{"formula": "Co2C", "sg": "Pnnm, orthorhombic", "case": "biaxial ε∥ = -0.75%, (001) plane", "xc": "hybrid DFT (HSE06)", "volume per atom [Å³/atom]": 8.6, "experiment": "unstrained Co2C (Pnnm): volume = 9.38 Å³/atom (diffraction)"}
{"formula": "Sr2Cd4AlInSi2", "sg": "C2, monoclinic", "xc": "DFT (r2SCAN)", "volume per atom [Å³/atom]": 23.9}
{"formula": "SiGe", "sg": "Iba2", "xc": "Tersoff (force field)", "volume per atom [Å³/atom]": 19.6}
{"formula": "CaZn3Se3Te", "sg": "R3m, rhombohedral", "xc": "PET-OMat-S (machine-learned potential)", "volume per atom [Å³/atom]": 27.9}
{"formula": "MgZnSn2As4", "sg": "I-4, tetragonal", "case": "biaxial ε∥ = +1%, (100) plane", "xc": "r2SCAN+D3(BJ)-ATM", "volume per atom [Å³/atom]": 26.4}
{"formula": "NbW2CN2", "sg": "Cm, monoclinic", "xc": "HSEsol", "volume per atom [Å³/atom]": 10.1}
{"formula": "WSeTe", "sg": "C2/m, monoclinic", "xc": "rVV10", "volume per atom [Å³/atom]": 24.6}
{"formula": "In3Ga2Al2P7", "sg": "R3m, rhombohedral", "xc": "hybrid DFT (HSE06)", "volume per atom [Å³/atom]": 22.6}
{"formula": "Cs2AuAs", "sg": "Cmcm, orthorhombic", "case": "P = 2 GPa", "xc": "DFT (PBEsol)", "volume per atom [Å³/atom]": 32.0}
{"formula": "PtGeSi", "sg": "Imm2, orthorhombic", "xc": "OFR2", "volume per atom [Å³/atom]": 16.1}
{"formula": "Al6P5Sb", "sg": "P3m1", "xc": "PET-OMat-S (machine-learned potential)", "volume per atom [Å³/atom]": 22.2}
{"formula": "Ti2TaW3", "sg": "P3m1", "xc": "DFT (PBEsol)", "volume per atom [Å³/atom]": 16.0}
{"formula": "Cs2LaBiS4", "sg": "P2/m", "xc": "r2SCAN0", "volume per atom [Å³/atom]": 31.5}
{"formula": "Mg2TiGa", "sg": "P4/mmm, tetragonal", "xc": "MACE-MPA-0 (machine-learned potential)", "volume per atom [Å³/atom]": 18.0}
{"formula": "LaAgMgGa4", "sg": "P4/mmm, tetragonal", "xc": "DFT (PBEsol)", "volume per atom [Å³/atom]": 20.7}
{"formula": "Ba2IrNiO6", "sg": "Fm-3m, cubic", "case": "biaxial ε∥ = +1%, (001) plane", "xc": "DFT (r2SCAN)", "volume per atom [Å³/atom]": 13.1}
{"formula": "Zr3MnO", "sg": "Pm-3m", "xc": "revTPSS", "volume per atom [Å³/atom]": 17.2}
{"formula": "NaCdIrH6", "sg": "F-43m", "case": "at 5 GPa", "xc": "DFT-LDA", "volume per atom [Å³/atom]": 8.3}
{"formula": "MgZnIn", "sg": "F-43m, cubic", "xc": "hybrid DFT (HSE06)", "volume per atom [Å³/atom]": 22.1}
{"formula": "InTi2C", "sg": "R3m, rhombohedral", "xc": "rMS-RPBEl", "volume per atom [Å³/atom]": 15.2}
{"formula": "Ba2LaRuO6", "sg": "R-3, rhombohedral", "case": "biaxial ε∥ = +0.75%, (0001) plane", "xc": "DFT (PBEsol)", "remark": "not the ground state", "volume per atom [Å³/atom]": 15.4, "experiment": "unstrained Ba2LaRuO6 (P-1): volume = 15.59 Å³/atom (diffraction)"}
{"formula": "Gd3CuO6", "sg": "P-1, triclinic", "xc": "DFT (r2SCAN)", "volume per atom [Å³/atom]": 13.4}
{"formula": "Li3UO4", "sg": "I4/mmm", "xc": "PBEsol+U", "volume per atom [Å³/atom]": 10.5}
{"formula": "MgCdSSe", "sg": "Pmm2", "xc": "r2SCAN+rVV10", "volume per atom [Å³/atom]": 25.4}
{"formula": "PdPt7Ge2", "sg": "Cm, monoclinic", "xc": "DFT (r2SCAN)", "volume per atom [Å³/atom]": 16.1}
{"formula": "CoAs", "sg": "Pnma", "xc": "DFT (PBEsol)", "volume per atom [Å³/atom]": 12.8, "experiment": "volume = 13.52 Å³/atom (diffraction)"}
{"formula": "HfZrTi2Ge2Si6", "sg": "C2", "xc": "DFT (PBEsol)", "volume per atom [Å³/atom]": 15.3}
{"formula": "HfNiCu", "sg": "I4mm, tetragonal", "xc": "DFT (PBEsol)", "volume per atom [Å³/atom]": 14.1}
{"formula": "KSrBi", "sg": "P4/nmm, tetragonal", "xc": "MACE-MPA-0 (machine-learned potential)", "volume per atom [Å³/atom]": 44.8}
{"formula": "TaSi3CGe3", "sg": "Pmm2, orthorhombic", "xc": "PET-MAD-S 1.6 (machine-learned potential)", "volume per atom [Å³/atom]": 19.0}
{"formula": "Bi2O3", "sg": "R-3c, rhombohedral", "xc": "PET-OMat-S+D3(BJ) (machine-learned potential)", "volume per atom [Å³/atom]": 16.1, "experiment": "Bi2O3 (P-421c): volume = 16.88 Å³/atom (diffraction)"}
{"formula": "AlGaSe5", "sg": "I-4", "case": "at 1.5 GPa", "xc": "DFT (PBEsol)", "volume per atom [Å³/atom]": 22.6}